Computed values

Calculations on X1 phase YSO with DFT-r2SCAN yield a static dielectric constant of 13.1. Measurements on Y2SiO5 (monoclinic, C2/c) find a static permittivity of 10.21 (single crystal, along b, 6 K, multi-mode whispering gallery microwave resonator).
Calculations on gamma′-vanadium(V) oxide with DFT-r2SCAN yield a static dielectric constant of 20.9. Measurements on V2O5 (Pmmn) find a static permittivity of 14.
With DFT-r2SCAN, we obtain for lithium erbium selenide (LiErSe2) (space group R-3m) a static dielectric constant of 18.6.
Calculations on silver zinc indium telluride (AgZn2InTe4) (space group I-42m) with r2SCAN and r2SCAN+rVV10 yield a static dielectric constant of 11.2.